First-principles data

Calculations on monoclinic HfTi$_{2}$N$_{3}$ [C2/m, #12] with r2SCAN+SOC yield a V/N of 10.2 A^3/atom.
Calculations on Pd4Bi3Sb [P-6m2] with GGA-PBEsol yield a V/N of 21.6 A^3/atom.
Calculations on monoclinic Pb$_{4}$Cd$_{4}$S$_{7}$Se [Cm, #8] (uniaxially strained by +1.2% along [001]) with GGA-PBEsol yield a V/N of 28.5 A^3/atom.
Calculations on orthorhombic W$_{2}$S$_{3}$Te [Pmn2$_{1}$, #31] with PBE+D3(BJ) yield a V/N of 19.2 A^3/atom.
Calculations on trigonal ZrSi$_{3}$O$_{8}$ [P3m1, #156] with MACE-MPA-0 (machine-learned potential) yield a V/N of 20.3 A^3/atom.
Calculations on CuCdZn4O6 [Cm] with GGA-PBE yield a V/N of 12.9 A^3/atom.
With GGA-PBEsol, we obtain for tetragonal PdAuAg$_{6}$ [P4/mmm, #123] (uniaxially strained by -1% along [001]) a V/N of 16.3 A^3/atom.
With GGA-PBE, we obtain for orthorhombic Pb$_{2}$Si [Imm2, #44] (uniaxially strained by -0.75% along [100]) a V/N of 34.9 A^3/atom.
Calculations on trigonal HfTe$_{2}$ [P$\bar{3}$m1, #164] (-2% (0001) biaxial strain) with PBE+rVV10L yield a V/N of 29.2 A^3/atom.
Calculations on HfZr3O8 [Pmm2] (+2% biaxial strain in the (010) plane) with PET-OMat-S (machine-learned potential) yield a V/N of 11.8 A^3/atom.
With r²SCAN, we obtain for trigonal NbMo$_{2}$ [P$\bar{3}$m1, #164] (+2.4% (0001) biaxial strain) a V/N of 16.7 A^3/atom.
Calculations on monoclinic GeTi$_{2}$O$_{6}$ [C2, #5] with SevenNet-l3i5 (machine-learned potential) yield a V/N of 18.4 A^3/atom.
Calculations on monoclinic InGaAlSb$_{3}$ [Cm, #8] with GGA-PBEsol yield a V/N of 30.6 A^3/atom.
Calculations on BaPbSr2Hf4O12 [I4/mmm] (at 15 GPa) with PET-MAD-S 1.6+D3(BJ) (machine-learned potential) yield a V/N of 13.0 A^3/atom.
Calculations on trigonal MoWSSe$_{3}$ [P3m1, #156] with PBE+D3(BJ) yield a V/N of 19.1 A^3/atom.
With r²SCAN, we obtain for In3GaSb4 [R3m] a V/N of 33.7 A^3/atom.
Calculations on cubic Li$_{6}$MgI$_{8}$ [Fm$\bar{3}$m, #225] with PET-MAD-S 1.6 (machine-learned potential) yield a V/N of 28.7 A^3/atom.
With PBE+D3, we obtain for tetragonal CdHgBr$_{4}$ [P$\bar{4}$m2, #115] (+1.5% (001) biaxial strain) a V/N of 33.9 A^3/atom.
With GGA-PBE, we obtain for Cu4SnAs10 [R3m] a V/N of 23.1 A^3/atom.
Calculations on plattnerite (PbO$_{2}$) with PET-MAD-S 1.6 (machine-learned potential) yield a V/N of 14.2 A^3/atom. Measurements on it find a volume of 13.87 Å³/atom (diffraction).
Calculations on calcio-olivine (Ca$_{2}$SiO$_{4}$) (-1.2% (010) biaxial strain) with rigid-ion Morse (force field) yield a V/N of 13.7 A^3/atom. In experiments on unstrained Ca2SiO4 (Pnma), the volume is 13.81 Å³/atom (diffraction).
Calculations on CrTeO6 [P4mm] with r2SCAN+rVV10 yield a V/N of 12.7 A^3/atom.
Calculations on monoclinic SnGe$_{3}$Se$_{2}$Te$_{2}$ [Pm, #6] (-2% (001) biaxial strain) with LDA yield a V/N of 24.2 A^3/atom.
Calculations on triclinic CdZnPt$_{2}$F$_{12}$ [P$\bar{1}$, #2] (-3% (001) biaxial strain) with SevenNet-0+D3(BJ) (machine-learned potential) yield a V/N of 13.0 A^3/atom.